Computed values

- ZnHg₃S₂Se₂ [Cm, #8]: MACE-MPA-0 (machine-learned potential) volume 27.2 Å³/atom
- Ni₆FeMn [P4/mmm, #123], +1% [001] uniaxial strain: LDA volume 10.4 Å³/atom
- In₂Te₅ [I4/m, #87]: SCAN volume 35.2 Å³/atom; vs measured: In2Te5 (C2/c): volume = 35.19 Å³/atom (diffraction)
- hcp Lu, P = 6 GPa: vdW-DF2 volume 27.0 Å³/atom; vs measured: Lu (P63/mmc) at ambient pressure: volume = 29.50 Å³/atom (diffraction)